NbAuMg in #194 by HISS => volume 17.4 Å³/atom
BaRu<sub>2</sub>BiP in #107 by DFT-HSE06 => elastic modulus C<sub>33</sub> 61.03 GPa, elastic modulus C<sub>44</sub> 31.28 GPa, ν<sub>H</sub> 0.298, longitudinal wave speed c<sub>L</sub> in a polycrystal 3.655 km/s, speed of sound (shear waves, polycrystal) 1.961 km/s, elastic Debye temperature θ<sub>D</sub> 229.6 K
Pt2CoNiAl6 in Pm by DFT-r2SCAN => lattice parameter a 5.055 Å, lattice parameter b 4.096 Å, c-axis lattice parameter 7.102 Å, crystallographic density D<sub>x</sub> 7.563 g/cc, average distance from each atom to its closest neighbor 2.438 Å, lattice angle β of the conventional cell 90.11 degrees
C<sub>7</sub>H<sub>11</sub>NO<sub>4</sub> in #4, pressure: 1 GPa by r²SCAN+D3(BJ) => direction-averaged hole mass m<sub>h</sub> (harmonic mean) 3.195 m0
WIr<sub>3</sub>Ni<sub>4</sub> in #139 by DFT-PBEsol => crystallographic density D<sub>x</sub> 16.59 g/cc, average distance from each atom to its closest neighbor 2.566 Å, lattice parameter a 3.718 Å, c-axis lattice parameter 14.41 Å, ⟨d⟩ from the Ir site to its 12 NNs 2.604 Å
RuIrNi<sub>3</sub>Al<sub>5</sub> in #2, P-1 configuration, 33% heteroatomic pairs by DFT-r2SCAN => volume 13.5 Å³/atom
UWN<sub>4</sub> in #123, ε<sub>biax</sub> = +1.5% in the (001) plane, all other strains zero by DFT-r2SCAN (remark: without LO-TO splitting) => highest-frequency Γ mode without LO–TO splitting 730 1/cm
Sn<sub>5</sub>SSe<sub>3</sub>Te in #107, uniaxial strain ∥ [001]: -2% by SOGGA11 => volume 25.7 Å³/atom
Ti<sub>3</sub>Co<sub>5</sub> in #65, uniaxial strain ∥ [001]: +1% by MEAM (force field) => volume 12.2 Å³/atom
Be2NiPdO6 in R3 by DFT-PBEsol (remark: doubtful) => direction-averaged hole mass m<sub>h</sub> (harmonic mean) 2.246 m0
Hf<sub>4</sub>Zr<sub>2</sub>FeAs<sub>2</sub> in #38, uniaxial strain ∥ [010]: -2% by PBEsol+DMFT => maximum PM-phase persistent d-shell moment 0.314 Bohr magnetons, maximum equal-time d-shell moment 1.769 Bohr magnetons, ratio of the quasiparticle effective mass to the band mass 1.095
ZnAl<sub>2</sub>SiN<sub>4</sub> in #121 by optPBE-vdW => compression modulus 193 GPa
Ca<sub>3</sub>SiO in #74 by DFT-r2SCAN => lattice parameter a 6.651 Å, lattice parameter b 9.409 Å, c-axis lattice parameter 6.676 Å, crystallographic density D<sub>x</sub> 2.613 g/cc, average distance from each atom to its closest neighbor 2.509 Å; vs observed: a = 6.67, b = 9.43, c = 6.67 Å (powder X-ray diffraction, on the paper's own axes)
FeAl in Pm-3m, +3% shear strain between [001] and [110] by r²SCAN+SOC => density of electronic states g(E) within roughly 0.2 eV on either side of the Fermi level 1.002 states/eV per atom, maximum atom-resolved spin moment 0.905 Bohr magnetons, maximum absolute m<sub>orb</sub> over all atomic sites 0.047 Bohr magnetons; vs observed: unstrained FeAl (Pm-3m): ordered moment = 0 μB (for Fe)
alpha-arsenic telluride in #12 by PET-OMat-S+D3(BJ) (machine-learned potential) => volume 27.5 Å³/atom; vs observed: volume = 28.35 Å³/atom (300 K, diffraction)
Ni<sub>5</sub>AuIn<sub>9</sub> in #157 by DFT-PBEsol => density of electronic states g(E) within roughly 0.4 eV on either side of the Fermi level 0.300 states/eV per atom, polycrystalline shear modulus in the Voigt-Reuss-Hill approximation 48.54 GPa, Hill-averaged Young's modulus 126.6 GPa, elastic modulus C<sub>11</sub> 163.3 GPa, elastic modulus C<sub>12</sub> 88.34 GPa, elastic modulus C<sub>13</sub> 63.71 GPa